[DFT (PBEsol)] Pr2NiTiO6 in Fm-3m, P = 4 GPa: atomic volume = 11.0 Å³/atom
[PET-OMat-S (machine-learned potential)] Ga2AlAs3 in Cm: atomic volume = 23.7 Å³/atom
[rigid-ion Morse (force field)] titanium orthosilicate in F-43m: atomic volume = 20.0 Å³/atom
[DFT (PBEsol)] Sn3Ge5 in Pm: atomic volume = 27.1 Å³/atom
[MACE-MPA-0 (machine-learned potential)] defect chalcopyrite cadmium gallium selenide: atomic volume = 27.3 Å³/atom [measured: volume 25.28 Å³/atom (diffraction)]
[PBEsol+D3(BJ)] ordered In0.5Al1.5O3 in R3, biaxially strained by +2% in the (0001) plane: atomic volume = 9.7 Å³/atom
[DFT (LDA)] InAlPSb in Pmm2, -2% uniaxial strain along [001]: atomic volume = 26.1 Å³/atom
[PBE+U] CsLiCrO3 in Cmcm: atomic volume = 17.0 Å³/atom
[PET-OMAD-S (machine-learned potential)] ordered Sn0.5Ge0.5 in P3m1: atomic volume = 28.6 Å³/atom
[DFT (r2SCAN)] HfNb7C2N6 in Pmm2: atomic volume = 11.0 Å³/atom
[DFT (PBE)] hafnium oxide in Pa-3 (remark: doubtful): atomic volume = 11.7 Å³/atom [measured: HfO2 (P21/c): volume 11.53 Å³/atom (diffraction)]
[DFT (PBEsol)] MoRe3 in P-6m2: atomic volume = 14.8 Å³/atom
[DFT (LDA)] LaNiGa2 in Cmmm, biaxially strained by +0.75% in the (001) plane: atomic volume = 18.8 Å³/atom
[DFT (PBE)] gallium phosphide in P6_3mc, P = 10 GPa: atomic volume = 18.8 Å³/atom [measured: GaP (F-43m) at ambient pressure: volume 20.24 Å³/atom (diffraction)]
[DFT (PBEsol)] TiCo6Ge3Si3 in P-6m2: atomic volume = 11.9 Å³/atom
[DFT (r2SCAN)] Ti2Te3 in P-31c, -0.8% uniaxial strain along [0001]: atomic volume = 25.3 Å³/atom
[DFT (PBE)] Hf3NbN4 in C2/m, biaxially strained by +1.2% in the (010) plane: atomic volume = 11.8 Å³/atom
[DFT (PBE)] mu-Nb7Co6: atomic volume = 14.3 Å³/atom
[PBE+D3(BJ)] ordered SnS0.5Se1.5 in P-3m1, P-3m1 atomic arrangement with 12% mixed pairs: atomic volume = 24.7 Å³/atom
[Stillinger-Weber (force field)] ordered Cd0.5Hg0.5S0.5Te0.5 in P3m1: atomic volume = 29.0 Å³/atom
[PET-OMAD-S (machine-learned potential)] GaSbP6 in R3m, biaxially strained by +2% in the (0001) plane: atomic volume = 19.1 Å³/atom
[GFN1-xTB (tight binding)] ordered Sn0.5Ge0.5Si2N4 in Pm, biaxially strained by -0.5% in the (001) plane: atomic volume = 11.8 Å³/atom
[DFT (LDA)] tetradymite-type Sb2SeTe2 in R-3m, uniaxial strain ε = +3.6% along [0001]: atomic volume = 30.1 Å³/atom [measured: unstrained Sb2SeTe2 (R-3m): volume 30.32 Å³/atom (302 K, diffraction)]
[DFT (PBE)] ordered Ta0.5Nb0.5P in Imm2, biaxially strained by -2% in the (001) plane: atomic volume = 15.6 Å³/atom
[DFT (PBEsol)] Mn2Fe2PtNi3 in Amm2, uniaxial strain ε = -0.5% along [100]: atomic volume = 11.8 Å³/atom
[PET-OMAD-S (machine-learned potential)] GaAlNAs in P3m1, -1% biaxial strain in the (0001) plane: atomic volume = 15.9 Å³/atom
[rev-vdW-DF2] Pb2SbAuTe5 in P3m1: atomic volume = 31.0 Å³/atom
[PET-OMat-S (machine-learned potential)] Fe3Co in R-3m: atomic volume = 10.7 Å³/atom
[DFT (LDA)] ordered Sn0.25Ge0.5Si0.25O2 in C2/m, biaxially strained by +3% in the (001) plane: atomic volume = 9.6 Å³/atom
[MS2] diamond-cubic Ge in Fd-3m: atomic volume = 22.8 Å³/atom [measured: volume 22.63 Å³/atom (298 K, diffraction)]
[non-SCC DFTB (tight binding)] wurtzite silicon carbide, initialized in the wurtzite phase: atomic volume = 10.6 Å³/atom [measured: volume 10.34 Å³/atom (diffraction)]
[PET-MAD-S 1.6 (machine-learned potential)] In8N7As in Cm, biaxially strained by -1% in the (100) plane: atomic volume = 16.6 Å³/atom